Simulation summary

With r²SCAN, we obtain for orthorhombic In24V7AsO56 (#42) an average volume per atom of 11.9 A^3/atom.

Calculations on MnNi4Zn3 (I4/mmm) with r²SCAN yield an average volume per atom of 11.7 A^3/atom.

With r²SCAN+rVV10, we obtain for B1 LuTe an average volume per atom of 27.1 A^3/atom. In experiments on it, the volume is 26.48 Å³/atom (diffraction).

With r²SCAN, we obtain for orthorhombic Ca4Cu3Al (#25) an average volume per atom of 24.9 A^3/atom.

Calculations on hexagonal Rh2Zn3Sn2 (#194) with r²SCAN yield an average volume per atom of 17.4 A^3/atom.

With r²SCAN, we obtain for SmY15O24 (C2) an average volume per atom of 15.0 A^3/atom.

With r²SCAN, we obtain for hexagonal Hf35Cu (#187) (no spin) an average volume per atom of 22.0 A^3/atom.

With r²SCAN, we obtain for orthorhombic HgBe2Se3 (#36) (no spin) an average volume per atom of 20.5 A^3/atom.

With r²SCAN, we obtain for cubic Lu2AuZn (#225) an average volume per atom of 21.2 A^3/atom.

With r²SCAN+rVV10, we obtain for tetragonal Y2NiBi4 (#115) an average volume per atom of 26.7 A^3/atom.

Calculations on tetragonal CuHgSe2 (#122) with r²SCAN+rVV10 yield an average volume per atom of 23.9 A^3/atom.

With r²SCAN, we obtain for beta-Sn2P2O7 (#2) an average volume per atom of 15.7 A^3/atom. Experimentally, it has a volume of 15.01 Å³/atom (93 K, diffraction).